crystal, space group, case, method, remark, result, measured
SnPtCd, F-43m, cell parameters taken from MgPtSn, DFT (PBEsol), -, elastic constant C44 28.11 GPa; ν_VRH 0.404; longitudinal wave velocity of the polycrystalline aggregate 3.797 km/s; aggregate shear-wave velocity V_S 1.526 km/s; Debye temperature from elastic constants 187.6 K, -
Y2Co4Si3P, P4mm, spins ferromagnetic, HSE06 hybrid DFT, -, calculated E_g 0.0 eV, -
Sc2MgTe4, Ama2, -, r2SCAN meta-GGA, -, ρ_calc 3.970 g/cm³; mean nearest-neighbour (NN) spacing 2.774 Å; a-axis length 9.090 Å; b lattice parameter 9.025 Å; cell length c 12.74 Å; mean bond length between the Sc site and its 4 nearest neighbours 2.801 Å, -
NiCo3Ir, Imm2, -, rVV10, -, net magnetization 0.0 μB per atom, -
Pt4Zr3P4, I-42m, -, r²SCAN+D3(BJ), doubtful, ε_s 18, -
ordered Hg0.25Zn0.75Se, I-42m, -, DFT (PBEsol), -, directional harmonic mean hole mass ⟨1/m_h*⟩⁻¹ 0.135 mₑ; shear modulus (VRH average) 24.14 GPa; Hill-averaged Young's modulus 64.02 GPa; elastic constant C11 80.86 GPa; elastic constant C12 51.61 GPa, -
Sc3Cu2Hg, P4/mmm, -, PET-OMAD-S (machine-learned potential), -, lowest ω_opt(Γ) (< 0 if imaginary) 69.13 cm-1, -
PbAu4Ca5, P4/mmm, -, r2SCAN meta-GGA, -, ρ_calc 8.015 g/cm³; mean nearest-neighbour (NN) spacing 3.159 Å; a-axis length 3.647 Å; cell length c 18.62 Å; mean bond length between the Pb site and its 14 nearest neighbours 3.533 Å, -
Ni7Co3, C2/m, -, PET-OMat-S (machine-learned potential), -, lowest ω_opt(Γ) (< 0 if imaginary) 131.5 cm-1, -
MoV2SrO8, C2/m, -, r2SCAN meta-GGA, -, a-axis length 9.604 Å; b lattice parameter 5.543 Å; cell length c 6.760 Å; ρ_calc 3.816 g/cm³; mean nearest-neighbour (NN) spacing 1.808 Å; β angle of the conventional unit cell 90.03 °, -
Ag3PS4, P-43m, -, vdW-DF-cx, -, V/N 22 A^3/atom, Ag3PS4 (Pmn21): volume = 21.32 Å³/atom (diffraction)
AlGa5N3As3, P3m1, +1.2% isotropic strain within the (0001) plane, BEEF-vdW, -, calculated E_g 0.0 eV, -
Rh7Au, Fm-3m, -, DFT-LDA, -, V/N 14 A^3/atom, -
Bi4Ba3O9, R32, -, LC-ωPBE, -, calculated E_g (direct) 6.827 eV, -
EuCa2Sn4, Immm, -, MACE-MPA-0 (machine-learned potential), -, lowest ω_opt(Γ) (< 0 if imaginary) 18.21 cm-1, -
MoNb2O8, C2/m, cell parameters taken from V2MoO8, DFT-LDA, -, calculated E_g 0.0 eV, -